First-principles data

At the DFT-LDA level, AlAsB$_2$P$_2$ (space group I$\bar{4}$m2, No. 119) (uniaxial strain ∥ [001]: +1.5%) shows a volume per atom of 14.7 Å3/atom. At the GGA-PBE level, hcp elemental silver shows a volume per atom of 17.9 Å3/atom. In the lab, it shows a volume of 17.81 Å³/atom (diffraction). At the PET-OMAD-S (machine-learned potential) level, 3R-CuLaO$_2$ shows a volume per atom of 18.0 Å3/atom. Experimentally, it has a volume of 18.10 Å³/atom (diffraction). At the GGA-PBE level, HfOs (space group Pm-3m) shows a volume per atom of 17.3 Å3/atom. Experiment gives HfOs (Pm-3m) a volume of 16.99 Å³/atom (diffraction). According to PET-OMAD-S (machine-learned potential), Sr2TeS (space group P4/mmm) has a volume per atom of 31.6 Å3/atom. According to PBEsol+D3(BJ), zinc(II) oxide (space group F$\bar{4}$3m, No. 216) (uniaxial strain ∥ [111]: -1.5%) has a volume per atom of 11.6 Å3/atom. When unstrained ZnO (P63mc) is measured, the volume is 11.90 Å³/atom (298 K, diffraction). At the GGA-PBE level, lithium fluoride (+1% (111) biaxial strain) shows a volume per atom of 8.7 Å3/atom. When unstrained LiF (Fm-3m) is measured, the volume is 8.17 Å³/atom (diffraction). According to GGA-PBEsol, ilmenite-type ZnSiO3 (space group R-3) has a volume per atom of 9.0 Å3/atom. As measured, ZnSiO3 (C2/c) has a volume of 11.05 Å³/atom (diffraction). At the GGA-PBEsol level, copper (uniaxial strain ∥ [111]: +1%) shows a volume per atom of 11.4 Å3/atom. Experimentally, unstrained Cu (Fm-3m) has a volume of 11.81 Å³/atom (diffraction). At the GFN1-xTB (tight binding) level, ordered Ga$_{0.5}$Al$_{0.5}$P (space group P$\bar{4}$m2, No. 115) shows a volume per atom of 21.9 Å3/atom. At the bond-order (force field) level, zinc-blende CdSe (space group F-43m) (-1% biaxial strain in the (001) plane) shows a volume per atom of 27.4 Å3/atom. Experimentally, unstrained CdSe (P63mc) has a volume of 28.05 Å³/atom (diffraction). At the r²SCAN level, SiC (space group P-6m2) shows a volume per atom of 10.9 Å3/atom. In experiments on SiC (27-layer polytype, R3m), the volume is 10.34 Å³/atom (diffraction). According to r²SCAN, rock-salt ZrN (space group Fm-3m) (-2% biaxial strain in the (001) plane) has a volume per atom of 11.7 Å3/atom. Experimentally, unstrained ZrN (Fm-3m) has a volume of 11.99 Å³/atom (diffraction). At the AM05+SOC level, NaTl-type InNa shows a volume per atom of 24.8 Å3/atom. When it is measured, the volume is 24.63 Å³/atom (diffraction). At the GGA-PBE level, ordered Hf$_{0.5}$Zr$_{0.5}$C (space group P4/mmm, No. 123) shows a volume per atom of 12.8 Å3/atom. According to r²SCAN, B1 magnesium selenide (uniaxial strain ∥ [110]: -1.5%) has a volume per atom of 20.2 Å3/atom. At the PET-OMAD-S (machine-learned potential) level, Cu$_2$LuSi$_2$ (space group I4/mmm, No. 139) shows a volume per atom of 14.8 Å3/atom. According to PET-OMAD-S (machine-learned potential), Rb6Te2Se (space group Immm) has a volume per atom of 47.1 Å3/atom. At the r²SCAN level, Ti (space group P6/mmm) (+1% uniaxial strain along [1-100]) shows a volume per atom of 17.1 Å3/atom. In the lab, unstrained Ti (P63/mmc) shows a volume of 17.64 Å³/atom (diffraction). At the GGA-PBE level, GaN$_2$Y (space group P$\bar{4}$m2, No. 115) shows a volume per atom of 14.9 Å3/atom. According to optB86b-vdW, beryllium carbide (space group Fm$\bar{3}$m, No. 225) (uniaxial strain ∥ [111]: +0.8%) has a volume per atom of 6.8 Å3/atom. When unstrained Be2C (Fm-3m) is measured, the volume is 6.77 Å³/atom (diffraction). At the MACE-MPA-0 (machine-learned potential) level, W3Ta (space group P42/mmc) shows a volume per atom of 16.8 Å3/atom. According to PET-OMat-S+D3(BJ) (machine-learned potential), Ca$_2$IP (space group R$\bar{3}$m, No. 166) (-2.4% (11$\bar{2}$0) biaxial strain) has a volume per atom of 27.5 Å3/atom. As measured, unstrained Ca2IP (R-3m) has a volume of 29.75 Å³/atom (diffraction). At the PET-OMAD-S (machine-learned potential) level, Hf$_2$N$_2$S (space group P$\bar{3}$m1, No. 164) shows a volume per atom of 13.9 Å3/atom. According to r2SCAN+SOC, zirconium monotelluride (space group P$\bar{6}$m2, No. 187) (uniaxial strain ∥ [0001]: +2.4%) has a volume per atom of 24.4 Å3/atom. Experimentally, unstrained ZrTe (P-6m2) has a volume of 23.68 Å³/atom (diffraction). According to GGA-PBEsol, aluminum arsenide (uniaxial strain ∥ [001]: +0.8%) has a volume per atom of 23.0 Å3/atom. In the lab, unstrained AlAs (F-43m) shows a volume of 22.67 Å³/atom (diffraction). At the GGA-PBE level, cubic KTO (+1% (001) biaxial strain) shows a volume per atom of 13.0 Å3/atom. Experimentally, unstrained KTaO3 (Pm-3m) has a volume of 12.69 Å³/atom (298 K, diffraction). According to r²SCAN, GaGeHPb (space group P3m1, No. 156) has a volume per atom of 19.2 Å3/atom. According to GGA-PBEsol, γ-copper iodide has a volume per atom of 26.2 Å3/atom. When it is measured, the volume is 27.74 Å³/atom (diffraction). At the LAK level, PbAl2C2 (space group P-3m1) shows a volume per atom of 14.6 Å3/atom. According to PET-OMat-S (machine-learned potential), fluorite-type platinum dialuminide (space group Fm$\bar{3}$m, No. 225) has a volume per atom of 17.6 Å3/atom. As measured, it has a volume of 17.20 Å³/atom (diffraction). According to PET-MAD-S 1.6 (machine-learned potential), Zn2STe (space group R3m) (-1% uniaxial strain along [0001]) has a volume per atom of 23.8 Å3/atom.